DFT results

| compound | space group | case | functional | remark | result | observed |
|---|---|---|---|---|---|---|
| Au2TiHf | P4mm | - | optPBE-vdW | without LO-TO splitting | highest phonon wavenumber at q = 0 (without LO–TO splitting) 240 1/cm | - |
| AlNb2Zr | P4/mmm | - | r2SCAN+SOC | - | DOS near EF (about ±0.2 eV) 0.963 states/eV per atom | - |
| Cd4ZnSSe4 | Imm2 | +1.5% shear, axes [100] and [010] | GW (G₀W₀@r2SCAN) | - | computed band gap 1.6 eV | - |
| KO | P-6m2 | - | hybrid DFT (HSE06) | - | cell volume per atom 19 A^3/atom | KO (Cmce): volume 19.10 Å³/atom (diffraction) |
| Al2Ga2PSb3 | Pmm2 | - | PET-MAD-S 1.6 (machine-learned potential) | - | enthalpy of formation -0.3 eV atom⁻¹ | - |
| InTiHf3 | Imm2 | - | hybrid DFT (HSE06) | - | DOS near EF (about ±0.2 eV) 0.616 states/eV per atom | - |
| MgCd3Te4 | R3m | - | DFT (PBEsol) | - | lowest optical phonon frequency at Γ (imaginary shown as negative) 23.28 1/cm; average κL at 300 K 4.572 W/m-K; in-plane (⊥ c) lattice thermal conductivity at 300 K 4.974 W/m-K; directionally averaged lattice thermal conductivity at 300 K without isotope scattering 4.656 W/m-K | - |
| 1T-VTe2 | P-3m1 | +6.75% shear strain between [1-100] and [11-20] | HSE12s | - | net spin moment 0.6 Bohr magnetons per atom | - |
| ZnBeSe2 | Pna21 | at 1.5 GPa | DFT (r2SCAN) | - | lowest optical phonon frequency at Γ (imaginary shown as negative) 69.16 1/cm; one-third of the trace of the high-frequency dielectric tensor 5.975; n_avg (long-wavelength limit, mean over directions) 2.444 | - |
| Zn4Au4InMgBa2 | C2/m | - | hybrid DFT (HSE06) | - | enthalpy of formation -0.5 eV atom⁻¹ | - |
| TeI3 | Cm | - | HSE06+D3 | - | computed band gap 1.9 eV | - |
| InTi2C | R3m | - | rMS-RPBEl | - | enthalpy of formation -0.7 eV atom⁻¹ | - |